DFT results

orthorhombic Ti<sub>7</sub>ZrC<sub>2</sub>N<sub>2</sub> (space group Imm2, No. 44)
functional: PET-MAD-S 1.6 (machine-learned potential)
ΔH<sub>f</sub>: -1.11 eV/atom

hexagonal BiSF (space group P6<sub>3</sub>mc, No. 186)
functional: DFT (r2SCAN)
ΔH<sub>f</sub>: -1.35 eV/atom

rhombohedral Zn<sub>2</sub>PdBa (space group R-3m, No. 166)
functional: DFT (LDA)
ΔH<sub>f</sub>: -0.41 eV/atom

half-Heusler SnPdTi
functional: PET-OMAD-S (machine-learned potential)
ΔH<sub>f</sub>: -0.62 eV/atom

rhombohedral Al<sub>2</sub>NP (space group R3m, No. 160)
functional: hybrid DFT (HSE06)
ΔH<sub>f</sub>: -0.74 eV/atom

tetragonal ordered PdIn<sub>0.5</sub>Al<sub>0.5</sub> (space group P4/mmm, No. 123)
functional: mBEEF
ΔH<sub>f</sub>: -0.83 eV/atom

cubic InCa<sub>3</sub>O (space group Pm-3m, No. 221)
functional: hybrid DFT (HSE06)
remark: doubtful: it includes the strain energy of another functional's geometry
ΔH<sub>f</sub>: -1.44 eV/atom

CoNi2Al3 (space group P-3m1)
functional: WC
remark: doubtful: it includes the strain energy of another functional's geometry
ΔH<sub>f</sub>: -0.64 eV/atom

trigonal AuB (space group P-3m1, No. 164)
functional: TM
ΔH<sub>f</sub>: 0.47 eV/atom

tetragonal AlCuSe<sub>2</sub> (space group P4<sub>2</sub>/m, No. 84)
functional: r2SCAN+D3(BJ)
ΔH<sub>f</sub>: -0.58 eV/atom

orthorhombic ordered Sn<sub>0.4</sub>Si<sub>0.2</sub>Ge<sub>0.4</sub> (space group Imm2, No. 44)
functional: r2SCAN+rVV10
ΔH<sub>f</sub>: 0.09 eV/atom

tetragonal GaPd<sub>2</sub>LaMg (space group I-4m2, No. 119)
functional: TM
ΔH<sub>f</sub>: -0.65 eV/atom

rhombohedral ordered Ge<sub>0.75</sub>Sn<sub>0.25</sub> (space group R-3m, No. 166)
functional: PET-OMat-S (machine-learned potential)
ΔH<sub>f</sub>: 0.04 eV/atom

monoclinic AgRbCsSb (space group P2<sub>1</sub>/m, No. 11)
functional: SCAN+rVV10
ΔH<sub>f</sub>: -0.47 eV/atom

monoclinic Ni<sub>2</sub>CoPt<sub>6</sub>Mg<sub>3</sub> (space group C2/m, No. 12)
functional: rev-vdW-DF2
remark: doubtful: it includes the strain energy of another functional's geometry
ΔH<sub>f</sub>: -0.45 eV/atom

rhombohedral In<sub>2</sub>Ir<sub>3</sub>Zr<sub>2</sub> (space group R-3m, No. 166)
functional: hybrid DFT (HSE06)
ΔH<sub>f</sub>: -0.80 eV/atom

cubic RhMgNaH<sub>6</sub> (space group F-43m, No. 216)
functional: DFT (r2SCAN)
ΔH<sub>f</sub>: -0.38 eV/atom

monoclinic Ag<sub>2</sub>AlYSr<sub>2</sub>Se<sub>6</sub> (space group Cm, No. 8)
functional: DFT-PBEsol
ΔH<sub>f</sub>: -1.24 eV/atom

orthorhombic Sn<sub>2</sub>Mn<sub>4</sub>Mg<sub>4</sub>SiGe (space group Imm2, No. 44)
functional: DFT-PBEsol
ΔH<sub>f</sub>: -0.10 eV/atom

MgLa2Y (space group P4mm)
functional: TPSS
remark: doubtful: it includes the strain energy of another functional's geometry
ΔH<sub>f</sub>: -0.04 eV/atom

Li2TiO3 (space group Imm2)
functional: DFT (r2SCAN)
ΔH<sub>f</sub>: -2.92 eV/atom
lab value: Li2TiO3 (C2/c): formation enthalpy = -1671 kJ/mol, or -2.886 eV/atom (298.15 K, National Bureau of Standards selected value)

tetragonal ordered MgS<sub>0.8</sub>Te<sub>0.2</sub> (space group I-4m2, No. 119)
functional: hybrid DFT (HSE06)
ΔH<sub>f</sub>: -1.41 eV/atom

hexagonal ZrC<sub>2</sub> (space group P6/mmm, No. 191)
functional: DFT-PBEsol
ΔH<sub>f</sub>: 0.60 eV/atom

LiGaSi2O6 (space group C222)
functional: vdW-DF-cx
remark: doubtful: it includes the strain energy of another functional's geometry
ΔH<sub>f</sub>: -2.51 eV/atom

InGa4SbP4 (space group Cm)
functional: DFT (r2SCAN)
ΔH<sub>f</sub>: -0.40 eV/atom

cubic InCuNiRh (space group F-43m, No. 216)
functional: PET-OMat-S (machine-learned potential)
ΔH<sub>f</sub>: -0.12 eV/atom

orthorhombic GaAu (space group Pnma, No. 62)
functional: MACE-MPA-0 (machine-learned potential)
ΔH<sub>f</sub>: -0.24 eV/atom

tetragonal Al<sub>2</sub>AuAgS<sub>4</sub> (space group I-4, No. 82)
functional: hybrid DFT (HSE06)
ΔH<sub>f</sub>: -0.81 eV/atom

orthorhombic ScAsO<sub>4</sub> (space group Cmmm, No. 65)
functional: WC
ΔH<sub>f</sub>: -2.18 eV/atom

orthorhombic CuRuY (space group Imma, No. 74)
functional: DFT (r2SCAN)
ΔH<sub>f</sub>: -0.30 eV/atom

BaReN3 (space group Cmcm)
functional: SevenNet-l3i5 (machine-learned potential)
ΔH<sub>f</sub>: -0.45 eV/atom

orthorhombic Sn<sub>8</sub>AgCu (space group C222, No. 21)
functional: MACE-MPA-0 (machine-learned potential)
ΔH<sub>f</sub>: 0.03 eV/atom